Simulation summary

| compound | symmetry | system | theory | result | experiment |
|---|---|---|---|---|---|
| Pb2ZrSnO6 | P4/mmm, #123 | on the lattice of Pb2TiSnO6 | DFT (PBE) | reciprocal of the direction-averaged inverse hole effective mass 0.476 m_e | - |
| Bi2STe2 | R3m, #160 | at 1.5 GPa | HSE06@PBE | calculated lowest direct bandgap 0.858 eV | Bi2STe2 (R-3m) at ambient pressure: band gap = 0.22 eV (polycrystal, from the Seebeck coefficient against temperature) |